Zr2Ir (space group I4/mcm) was studied in r2SCAN, where its calculated bandgap equals 0.0 eV. When it is measured, the band gap is 0 eV (a metal, no gap).